Computed values

Q: What does r2SCAN give for Ru2In2O7 (Fd-3m)?
A: The ρ is 7.25 g/cc, the decomposition energy ΔE_d (compound minus competing phases) is 49 meV atom⁻¹ and the cohesive energy E_c is 4.83 eV atom⁻¹.

Task: estimate the derived from the RPA on the spins' coupling (on r2SCAN+U's orbitals) result for UNiBa2O6 (Fm-3m) (remark: too small to rank the orders).
Answer: E_FM − E_AFM for the lowest antiparallel configuration (RPA) -2 meV per magnetic atom

Task: estimate the r2SCAN result for the (110) SnBeCu2Se4 surface (I-4) (remark: may be polar).
Answer: surface energy per unit area 0.50 J m⁻²

Q: What does PBEsol give for the (102) In2ZnY3 surface (P4/mmm)?
A: The work function Φ is 3.61 eV.

Task: estimate the r2SCAN result for the (100) TiLiO2 surface (I4_1/amd).
Answer: surface energy per unit area 1.13 J m⁻²

Q: What does r2SCAN give for kappa-phase NiMo4Zr9?
A: The magnetic moment is 0.00 Bohr magnetons per atom.

Task: estimate the HSE06 result for TiGeF6 (Fm-3m).
Answer: theoretical E_g (direct) 4.10 eV

Task: estimate the r2SCAN+rVV10 result for Mg2BaSe3 (Immm).
Answer: bulk modulus K 51 GPa

Q: What does r2SCAN+rVV10 give for Na2BaS2 (P-3m1)?
A: The theoretical band gap is 3.51 eV.

Task: estimate the r2SCAN result for the (01-18) Rh4NiSi2 surface (R-3m).
Answer: surface energy per unit area 2.05 J m⁻²

Task: estimate the r2SCAN result for Zn16NiY2 (R3m).
Answer: theoretical band gap 0.00 eV

Task: estimate the r2SCAN result for ReMoTa2 (Fm-3m).
Answer: shear elastic modulus 123 GPa and E-modulus 321 GPa

Task: estimate the r2SCAN result for the (110) CuMnZr4 surface (I422).
Answer: surface energy per unit area 1.80 J m⁻²

Task: estimate the r2SCAN result for the (021) MoLaO4 surface (C2/c).
Answer: surface energy per unit area 0.85 J m⁻²

Q: What does r2SCAN+rVV10 give for α-germanium monotelluride?
A: The shear elastic modulus is 28.5 GPa and the E-modulus is 68 GPa.
Measurements on it find a shear modulus of 20 GPa (resonant ultrasound spectroscopy at room temperature) and a Young's modulus of 50.9 GPa (resonant ultrasound spectroscopy at room temperature).

Task: estimate the r2SCAN result for MgZrN2 (I41/amd).
Answer: E_f -1.61 eV atom⁻¹